When In2GaP3 (space group Imm2) (+1.6% uniaxial strain along [010]) is calculated with PET-OMAD-S (machine-learned potential) (remark: without LO-TO splitting), the highest optical phonon frequency at Γ is 348 1/cm. We ran MACE-MPA-0 (machine-learned potential) on CNbSiW (space group P4/mmm, No. 123) (remark: without LO-TO splitting) and found that its highest optical phonon frequency at Γ is 490 1/cm. We ran PET-OMat-S (machine-learned potential) on Ta$_2$NbMoCo$_8$ intermetallic (space group P3m1, No. 156) (remark: without LO-TO splitting) and found that its highest optical phonon frequency at Γ is 364 1/cm. We ran DFT (PBEsol) on rock-salt NZr (biaxial ε$_∥$ = +2%, (001) plane) (remark: without LO-TO splitting) and found that its highest optical phonon frequency at Γ is 514 1/cm. When the zinc telluride ZnTe (space group P6$_4$22, No. 181) ((0001) plane strained biaxially by +2.25%, remaining dimensions unchanged) is calculated with DFT-LDA (remark: without LO-TO splitting), the highest optical phonon frequency at Γ is 190 1/cm. Experiment gives unstrained ZnTe (zinc blende, F-43m) a highest zone-centre phonon of 177 cm⁻¹ (single crystal, 300 K, off-resonance Raman). We ran DFT (PBEsol) on a nanosheet of SeTeW (strained -1% along both in-plane axes) (remark: without LO-TO splitting) and found that its highest optical phonon frequency at Γ is 286 1/cm. When Nb6PtPd (space group P4/mmm) is calculated with PET-OMat-S (machine-learned potential) (remark: without LO-TO splitting), the highest optical phonon frequency at Γ is 222 1/cm. We ran SevenNet-l3i5 (machine-learned potential) on HgZnS2 (space group P3m1) (-3% uniaxial strain along [11-20]) (remark: without LO-TO splitting) and found that its highest optical phonon frequency at Γ is 313 1/cm. When HfPtSn (space group F-43m) is calculated with PET-OMat-S (machine-learned potential) (remark: without LO-TO splitting), the highest optical phonon frequency at Γ is 162 1/cm. When WRh (space group P-6m2) is calculated with SevenNet-0 (machine-learned potential) (remark: without LO-TO splitting), the highest optical phonon frequency at Γ is 199 1/cm. We ran SevenNet-l3i5 (machine-learned potential) on Cu$_2$IrAg intermetallic (space group C2/m, No. 12) (remark: without LO-TO splitting) and found that its highest optical phonon frequency at Γ is 221 1/cm. When K2AgGaF6 (space group Fm-3m) is calculated with DFT (PBEsol) (remark: without LO-TO splitting), the highest optical phonon frequency at Γ is 537 1/cm.